DFT results

With r2SCAN+U+rVV10, we obtain for Sc₂TeCl₄ (C2/c, monoclinic) (non-spin-polarized) a formation energy from the elements of -2.09 eV/atom.

Experimentally, Sn2P2S6 (P21/c) has a volume of 22.66 Å³/atom (diffraction). Calculations on Sn₂P₂S₆ (C2/c, monoclinic) with r2SCAN+rVV10 yield an average volume per atom of 24.9 Å^3/atom.